DFT results

Fe3CoB2 [Fmm2], neutral Fe vacancy (next to 4 B, 3 Co and 8 Fe), under +1.6% of biaxial strain in the (010) plane ({110} on the underlying tetragonal axes), 24-atom cell, from the pure elements | LDA | E_form: 2.4 eV
(11-20) hexagonal ordered Hf0.5Zr0.5 surface [P-6m2, no. 187], slab thickness = 7.9 Å | PBE (remark: doubtful: it includes the strain energy of another functional's geometry) | surface energy σ: 1.8 J/m2
(110) tetragonal CaClPSr surface [P4/mmm, no. 123], slab thickness = 15.2 Å | rSCAN | ionisation energy: 3.5 eV
Ba2CaWO6 [I4/m] | PBEsol | volume per atom: 15 Å³/atom; vs experiment: volume 14.76 Å³/atom (diffraction)